First-principles data

With r2SCAN+rVV10, we obtain for ZrCoIn in P-62m a bulk modulus of 129 GPa. Calculations on the point defect Niᵢ in InGeSe₃ in P-31m with r2SCAN+rVV10, against HSE06's band edges yield a defect's donor level, below the conduction-band bottom of 0.54 eV and a defect's deepest level, from the nearer band edge of 0.54 eV. With r²SCAN, we obtain for Hf₅Sn₂ in C2/m an energy of formation of -0.28 eV per atom. Calculations on Ti₄GeN₃ in P6₃/mmc with r²SCAN yield an energy of formation of -1.62 eV per atom. With r²SCAN, we obtain for Sc16TiGe15O56 in R-3m a volume of 10.1 Å³ per atom. Calculations on lutetium stannate in Fd-3m with HSE yield a calculated band gap of 4.45 eV. With r2SCAN+rVV10, we obtain for Mg₂In₆Sn in Fmmm an energy of formation of -0.03 eV per atom. Calculations on ordered Cd₀.₅Zn₀.₅Te₀.₅Se₀.₅ in R3m with HSE06+D3 yield an energy of formation of -0.62 eV per atom. With r²SCAN, we obtain for Co₂GaSn(331) surface in Fm-3m a work function of 4.47 eV. In experiments on Sr2VO4 (I4/mmm), the volume is 13.22 Å³/atom (diffraction). With r2SCAN+U, we obtain for Sr₂VO₄ in P-1 a volume of 13.2 Å³ per atom. Calculations on the (100) surface of NaGaTe2 in I4/mcm with r2SCAN+rVV10 yield a surface energy of 0.29 J/m². With r2SCAN+U, we obtain for BiZn₂FeTi₂(PO₄)₆ in R3 a volume of 12.3 Å³ per atom. Calculations on interstitial N in AgCu2SbTe4 in I-42m with r2SCAN+rVV10 (remark: with the framework broken) yield a binding energy of one added N atom of -2.34 eV. With r²SCAN, we obtain for Ag₁₈PdN₆Se₅O₁₈ in P1 a volume of 14.7 Å³ per atom. With RPA, on RPBE's structures, we obtain for Heusler LiNi₂Sn(110) surface an adsorption energy of CO in the RPA of -1.31 eV. With r2SCAN+rVV10, we obtain for CsBF4 in Pnma a net moment of 0.00 μB per atom. Calculations on the neutral point defect v_O in PdCr₂O₆ in Pnnm with r²SCAN yield a change of the net moment by a vacancy of 0.00 μB. With r²SCAN, we obtain for La7TiNb24O72 in P1 a net moment of 0.00 μB per atom. Calculations on the (112) surface of TbNb2Al4 in I4/mmm with r²SCAN yield a work function of 3.88 eV. With G0W0 with spin-orbit coupling, we obtain for SrLaAuS₃ in Cmcm a calculated band gap of 2.60 eV. Calculations on Nb₅W₄ in I4/mmm with r²SCAN yield a shear modulus of 69 GPa and a Young's modulus of 188 GPa. As measured, ZnSb (Pbca) has a band gap of 0.5 eV. With HSE, we obtain for orthorhombic zinc monoantimonide a calculated band gap of 0.59 eV. With HSE, we obtain for AgCd₃InS₅ in P1 a calculated band gap of 1.84 eV. With an optimally tuned hybrid (PBE-based), we obtain for Li₂Nb₄O₁₁ in C2/c a tuned share of exact exchange at short range of 22.0 % and a spread of the Wannier function that it's tuned on of 1.18 Å².